Simulation summary

Calculations on NiPbF6 (nickel lead fluoride) (space group R-3) with PBEsol yield a net magnetic moment μ of 0.3 μB per atom.
With SCAN+rVV10, we obtain for KLi2F3 (potassium lithium fluoride) (space group Immm) (under biaxial strain of +1.6% in the (010) plane) a theoretical direct gap Eg,dir of 7.864 eV.
With vdW-DF2, we obtain for Hf5ZrO3 (space group P31m) a V/N of 16 Å³/atom.
With r²SCAN, we obtain for Ca2AuIn3 (space group Cm) a V/N of 26 Å³/atom.
Calculations on intermetallic CrWPt8Pd2 (space group Fmmm) with PBEsol yield a bulk modulus B0 of 269 GPa.
With HSE06, we obtain for intermetallic NbRuZn (space group P6_3/mmc) a lowest zone-center optical phonon frequency (negative if imaginary) of -203.6 cm^-1.
Calculations on CaNiSi3 (calcium nickel silicide) (space group I4mm) with HSE06 (remark: doubtful: it includes the strain energy of another functional's geometry) yield a formation energy from the elements of -0.5 eV atom⁻¹.
Calculations on intermetallic MoIr2Al (space group P4/mmm) (fixed MoNi2Al cell) with r²SCAN (remark: without LO-TO splitting) yield an ω_max(Γ) of 468 cm^-1.
Calculations on AgScSiSe4 (space group I-4) with HSE06 yield a formation energy from the elements of -0.9 eV atom⁻¹.
Calculations on Nb2CrMn (space group Fm-3m) with PET-OMat-S (machine-learned potential) yield a V/N of 15 Å³/atom.
Calculations on Ca2CdO3 (calcium cadmium oxide) (space group P-3m1) with PET-MAD-S 1.6 (machine-learned potential) yield an isotropic average of the lattice thermal conductivity tensor at 300 K of 7.066 W/mK, a basal-plane (⊥ c) lattice thermal conductivity at T = 300 K of 7.971 W/mK, a lattice contribution to the c-axis thermal conductivity at 300 K of 5.254 W/mK and an average κL at 300 K (isotopically pure) of 7.175 W/mK.
With r²SCAN, we obtain for CsK2Cu3As2 (cesium potassium copper arsenide) (space group R-3m) an ε(0) of 11.
Calculations on Ca2LaTaO6 (space group P21/c) with MACE-MPA-0+D3(BJ) (machine-learned potential) yield a lowest zone-center optical phonon frequency (negative if imaginary) of -40.32 cm^-1.
In experiments on unstrained BaSi2 (Pnma), the volume is 29.03 Å³/atom (diffraction). Calculations on orthorhombic barium disilicide (space group Pnma) (+1.5% uniaxial strain parallel to [001]) with PET-OMat-S (machine-learned potential) yield a V/N of 30 Å³/atom.
In experiments on unstrained Zr0.5Ti0.5O2 (alloy, Pbcn), the band gap is 3.65 eV (diffuse reflectance at room temperature). With DD-PBE0, we obtain for ordered Zr0.5Ti0.5O2 (space group C2) (under biaxial strain of -3% in the (001) plane) a theoretical energy gap of 4.2 eV.
Calculations on PbCdSn2Se4 (lead cadmium tin selenide) (space group Pmmm) (shear strain of +2.25% between the [100] and [010] directions) with PBEsol (remark: without LO-TO splitting) yield an ω_max(Γ) of 145 cm^-1.
Calculations on NaAlSnO4 (sodium aluminum tin oxide) (space group I-4) with r²SCAN (remark: doubtful) yield a hole effective mass mh* harmonically averaged over directions of 4.843 m₀.
Calculations on LaScP (lanthanum scandium phosphide) (space group I4/mmm) with HSE06 (remark: doubtful: it includes the strain energy of another functional's geometry) yield a formation energy from the elements of -1.2 eV atom⁻¹.
With r²SCANh, we obtain for ordered Hf0.5Zr0.5S2 (space group P2/m) a theoretical direct gap Eg,dir of 1.938 eV.
With r²SCAN, we obtain for ScGaAl2N4 (scandium gallium aluminum nitride) (space group Cm) (-2% uniaxial strain parallel to [001]) a theoretical energy gap of 3.6 eV.
Calculations on Na3CrMo2O6 (sodium chromium molybdenum oxide) (space group C2/m) with HSE06 (remark: not the ground state) yield a theoretical energy gap of 1.0 eV.
With MACE-MPA-0 (machine-learned potential), we obtain for SrInAgSe3 (strontium indium silver selenide) (space group Cmcm) (remark: without LO-TO splitting) an ω_max(Γ) of 169 cm^-1.
Calculations on intermetallic BaMg2AuZn (space group I4mm) with rev-vdW-DF2 yield a theoretical energy gap of 0.0 eV.
Calculations on BeCd4S2Se3 (space group Imm2) with AM05 (remark: doubtful: it includes the strain energy of another functional's geometry) yield a formation energy from the elements of -0.6 eV atom⁻¹.